Computed values

DFT (PBEsol) predicts that the (001) surface of beta-SnF2 (P212121) (8.2 Å film) has an electron affinity (EA) of 2.19 eV.
DFT (PBEsol) predicts that a (010)-oriented GeSi$_2$N$_4$ surface (P2$_1$/m, No. 11) (4.4 Å film) has an electron affinity (EA) of 5.31 eV.
HSE06@PBE gives a (11$\bar{2}$0)-oriented CaCN$_2$ surface (R$\bar{3}$m, No. 166) (9.3 Å film) an electron affinity (EA) of 1.30 eV.
Experiment gives GaP (F-43m) an electron affinity of 4 eV (300 K). DFT-LDA predicts that the (11-20) surface of wurtzite GaP (P63mc) (3.8 Å film) has an electron affinity (EA) of 4.11 eV.
HSE06@PBE gives the (100) surface of GeSi5 (I-4m2) (3.9 Å film, hydrogen-capped) an electron affinity (EA) of 2.63 eV.
DFT (PBE) predicts that a (100) film of GaRbF$_4$ (about 7 Å thick (on the ordered crystal's own axes), with Br for the outermost F) has an electron affinity (EA) of 2.72 eV.
In the lab, the (110) surface of InSb (F-43m) shows an electron affinity of 4.59 eV (single crystal, (110) face, photoelectric threshold minus gap). revPBE predicts that a (110)-oriented zinc-blende InSb surface (F$\bar{4}$3m, No. 216) (6.9 Å film) has an electron affinity (EA) of 4.14 eV.
When ZnSe (F-43m) is measured, the electron affinity is 4.09 eV (approximate value). DFT-LDA predicts that the (10-10) surface of wurtzite ZnSe (P63mc) (3.5 Å film) has an electron affinity (EA) of 3.42 eV.
SCAN gives a (11$\bar{2}$0)-oriented BiP surface (R3m, No. 160) (12.2 Å film) an electron affinity (EA) of 4.39 eV.
DFT (PBE) gives a (100)-oriented ordered InAs$_{0.5}$Sb$_{0.5}$ surface (Pmn2$_1$, No. 31) (4.5 Å film) an electron affinity (EA) of 3.74 eV.
DFT (PBEsol) predicts that a (001) film of FeS$_2$ (about 8 Å thick, with Te for the outermost S) has an electron affinity (EA) of 4.36 eV.
DFT (PBE) predicts that a (010)-oriented LiNaH$_4$N$_2$ surface (Fdd2, No. 43) (10.5 Å film) has an electron affinity (EA) of 1.51 eV.
PBE0@PBE predicts that the (100) surface of YNbO4 (P21) (15.6 Å film) has an electron affinity (EA) of 2.94 eV.
r2SCAN+rVV10 predicts that a sheet of 1T-HfS$_2$ (3 layers) has an electron affinity (EA) of 5.22 eV.
Measurements on InSe (layered, R3m) find an electron affinity of 4.45 eV (few layers). HSE06@PBE gives a sheet of InSe (R3m, No. 160) (3 layers) an electron affinity (EA) of 4.44 eV.
DFT (PBEsol) predicts that the (001) surface of α-PbF2 (Pnma) (3.8 Å film) has an electron affinity (EA) of 2.30 eV.
DFT-LDA gives a (010)-oriented ZnCd$_3$S$_2$Se$_2$ surface (Cm, No. 8) (6.2 Å film) an electron affinity (EA) of 3.95 eV.
Experimentally, Bi2Te3 (R-3m) has an electron affinity of 5.2 eV. r2SCAN+D4 predicts that a sheet of rhombohedral Bi$_2$Te$_3$ (R$\bar{3}$m, No. 166) (2 layers) has an electron affinity (EA) of 4.40 eV.
PBE+D3(BJ) gives a sheet of ordered InSe$_{0.75}$S$_{0.25}$ (Cm, No. 8) (2 layers) (remark: doubtful) an electron affinity (EA) of 4.55 eV.
PBE+D3(BJ) gives the (11-20) surface of CsKBr2 (R-3m) (7.5 Å film) an electron affinity (EA) of 1.64 eV.
DFT (PBEsol) predicts that the (10-11) surface of Ga2Se3 (R-3c) (8.0 Å film) has an electron affinity (EA) of 5.02 eV.
DFT (PBEsol) gives a (010)-oriented baddeleyite-type NbNO surface (P2$_1$/c, No. 14) (10.0 Å film) an electron affinity (EA) of 2.26 eV.
RPBE predicts that the (11-20) surface of Li2AuAlAs2 (R3m) (4.3 Å film) has an electron affinity (EA) of 2.54 eV.
Experimentally, GaN (P63mc) has an electron affinity of 4 eV. HSE06@PBE gives a (110)-oriented cubic GaN surface (6.4 Å film) an electron affinity (EA) of 3.86 eV.